First-principles data

HSE06 gives Ga1 In2 La3 in P$\bar{3}$m1 a theoretical band gap E$_{g}$ of 0.00 eV.
PBEsol+SOC predicts that Mg1 Zn3 in P6$_{3}$/mmc has a D(E) averaged from about 0.2 eV below to about 0.2 eV above E$_{F}$ of 0.241 states/eV per atom.
HISS gives Ag1 In1 Sc1 in Pm an average volume per atom of 21.1 Å³ per atom.
LDA gives HfTaWMo in Pmmm a theoretical band gap E$_{g}$ of 0.00 eV.
SCAN+rVV10 predicts that S1 Se1 Te4 Zr2 in Pm has a theoretical band gap E$_{g}$ of 0.00 eV.
PBEsol predicts that β-W has an average volume per atom of 15.9 Å³ per atom. In the lab, W (Pm-3n) shows a volume of 16.42 Å³/atom (diffraction).
PBEsol+DMFT predicts that Cu2 Ge1 O4 in Fddd has a largest local d moment surviving at long times in the paramagnet of 0.856 μB and an instantaneous d-shell moment (maximum over sites) of 0.939 μB.
HSE06 gives cubic BaZrO3 in Pm-3m (+2% uniaxial strain along [001], other dimensions held) a theoretical band gap E$_{g}$ of 4.56 eV. As measured, unstrained BaZrO3 (perovskite, Pm-3m) has a band gap of 5.0 eV (powder, optical spectroscopy).